Computed values

In experiments on SiC (phase not stated), the formation enthalpy is -65.3 kJ/mol (298 K). According to PBE, 2H-silicon carbide [P6$_3$mc] (remark: doubtful: it includes the strain energy of another functional's geometry) has a formation energy per atom of -0.27 eV atom⁻¹. According to PBE, a 2D slab of CrSSe (in the unit cell of VSSe) (remark: doubtful) has a vacuum work function of 5.32 eV. According to PET-OMAD-S (machine-learned potential), Zr$_2$HfCN$_2$ [P3m1] (-2% isotropic strain within the (11$\bar{2}$0) plane) has a strain energy per atom of 14.73 meV atom⁻¹ and a direction-averaged in-plane stress σ$_{ip}$ (positive for tension) of -10.24 GPa. At the r2SCAN level, a 2D slab of ScBi$_2$SbTe$_6$ shows a mean nearest-neighbor separation of 2.969 Å, a height difference Δz between the highest and lowest atoms of 7.421 Å, a lattice parameter a of 4.305 Å, a b-axis length of 7.545 Å and a ⟨d$_{NN}$⟩ (Sc site, 6-fold coordination) of 2.987 Å. According to SevenNet-l3i5 (machine-learned potential), Al$_7$Co$_4$Pt [Pmmm] has a K$_0$ of 140 GPa. At the PET-OMat-S (machine-learned potential) level, PbSnSi$_6$ [R3m] shows an elastic stiffness coefficient c$_{44}$ of 32.43 GPa, an isotropic Poisson ratio (VRH) of 0.262, a longitudinal wave velocity of the polycrystalline aggregate of 5.185 km s⁻¹, a transverse wave speed c$_T$ in a polycrystalline solid of 2.943 km s⁻¹ and a Debye temperature derived from elastic moduli of 336.4 K. At the PBEsol level, Ni$_2$Pt$_3$Mn$_5$ [P4/mmm] shows a theoretical density of 12.14 g/cm3, a mean nearest-neighbor separation of 2.584 Å, a lattice parameter a of 2.852 Å, a c-axis length of 16.43 Å and a ⟨d$_{NN}$⟩ (Mn site, 12-fold coordination) of 2.687 Å. According to PBE, a 2D slab of SnHfSe$_2$S$_2$ (uniaxially strained in-plane by +1.6%, normal to a shortest lattice vector, remaining dimensions unchanged) has a mean nearest-neighbor separation of 2.583 Å, a height difference Δz between the highest and lowest atoms of 3.067 Å, a smallest first-neighbour distance of hafnium of 2.484 Å and a longest center-to-vertex distance in the Hf coordination polyhedron of 2.789 Å. At the PBE+D3(BJ) level, GaB$_3$N$_3$Sb [Pmm2] shows a formation energy per atom of -0.15 eV atom⁻¹. Experiment gives RuS2 (Pa-3) a volume of 14.72 Å³/atom (diffraction). According to PBE, ruthenium disulphide [Pnnm] has a cell volume per atom of 15.7 Å^3/atom. According to r2SCAN, Bi3GaO6 [R3] has an electron effective mass m* of 1.28 mₑ. According to PBE, CrCo$_3$Er$_2$Ge$_4$ [P$\bar{4}$m2] has a cell volume per atom of 16.1 Å^3/atom. According to PET-MAD-S 1.6 (machine-learned potential), Ru$_3$Hf$_3$As$_2$P [P$\bar{6}$] (remark: without LO-TO splitting) has a maximum zone-center phonon frequency (no LO-TO splitting) of 344 cm^-1. At the PBEsol level, Hf$_2$ThO$_6$ [P$\bar{3}$1m] shows a static dielectric constant ε$_0$ of 23.1. At the r2SCAN level, lutetium trifluoride [P$\bar{3}$m1] (-2.4% [0001] uniaxial strain) shows a calculated energy gap of 7.14 eV. At the BLYP level, TiHI [P6$_3$/mmc] (remark: doubtful: it includes the strain energy of another functional's geometry) shows a formation energy per atom of -0.12 eV atom⁻¹. At the r2SCAN level, MoCrN$_2$ [P$\bar{3}$m1] (uniaxially strained by +2.25% along [1$\bar{1}$00], zero transverse strain) shows a D(E) averaged from about 0.2 eV below to about 0.2 eV above E$_F$ of 0.652 states/eV per atom and a ⟨v$_F$⟩ of 4.460 10⁵ m/s. In experiments on AlN (P63mc), the band gap is 6.02 eV (298 K, direct). According to HSE06, rocksalt aluminum nitride has a calculated energy gap of 6.09 eV. When unstrained CoCl2 (rhombohedral, R-3m) is measured, the ordered moment is 3.1 μB (for Co, neutron diffraction). At the rVV10 level, CdCl2-type CoCl2 [R-3m] (+1.6% uniaxial strain along [11-20]) shows a largest on-site spin moment of 2.505 μB, a strain energy per atom of 0.880 meV atom⁻¹ and an axial stress under uniaxial loading (tensile positive) of 0.843 GPa. According to PET-OMat-S (machine-learned potential), HfTa2Si6 [C222] (+2.4% biaxial strain in the (010) plane, other dimensions held) has a strain energy per atom of 22.31 meV atom⁻¹ and a direction-averaged in-plane stress σ$_{ip}$ (positive for tension) of 9.264 GPa. At the PBE level, Cu$_6$NiPt [P4/mmm] shows a cell volume per atom of 12.3 Å^3/atom. At the PBE level, MoVHfSi$_6$ [P2] shows a cell volume per atom of 14.2 Å^3/atom. At the PBEsol level, AuCuInBi [P3m1] shows a minimum optical phonon frequency ω$_{min}$ at the Γ point (imaginary modes negative) of 79.17 cm^-1. According to rev-vdW-DF2, Ge$_2$SbGaTe$_5$ [P3m1] (-2.4% isotropic strain within the (0001) plane) has a direction-averaged in-plane stress σ$_{ip}$ (positive for tension) of -1.841 GPa. At the PBEsol level, Na$_6$PBi [R$\bar{3}$m] (+1.2% isotropic strain within the (0001) plane) shows a strain energy per atom of 0.852 meV atom⁻¹ and a direction-averaged in-plane stress σ$_{ip}$ (positive for tension) of 0.704 GPa. According to PBE, Ni$_3$CoSi$_8$ [Pmmm] has a cell volume per atom of 13.2 Å^3/atom. At the MS2 level, indium(III) phosphate [P3$_1$21] (remark: doubtful) shows a directionally averaged hole effective mass (harmonic mean) of 3.486 mₑ. At the PBE level, RuSi$_2$ [Fm$\bar{3}$m] shows a cell volume per atom of 15.3 Å^3/atom. Experiment gives Rb (Im-3m) a bulk modulus of 2.46 GPa (bcc (Rb-I), powder, 300 K, x-ray diffraction). According to PBE+D3(BJ), bcc rubidium has a K$_0$ of 3 GPa. According to MACE-MPA-0 (machine-learned potential), CuNi$_2$Co [P2/m] has a K$_0$ of 189 GPa. At the PBEsol level, HfZr3O8 [I-42m] shows a lattice parameter a of 5.056 Å, a c-axis length of 10.32 Å, a theoretical density of 7.306 g/cm3 and a mean nearest-neighbor separation of 2.066 Å. At the PBE level, Cu$_3$Co$_5$ [P$\bar{6}$m2] (+1.2% isotropic strain within the (0001) plane) shows a lattice parameter a of 2.545 Å, a c-axis length of 16.45 Å, a theoretical density of 8.733 g/cm3, a mean nearest-neighbor separation of 2.496 Å, a smallest first-neighbour distance of copper of 2.545 Å and a longest center-to-vertex distance in the Cu coordination polyhedron of 2.585 Å.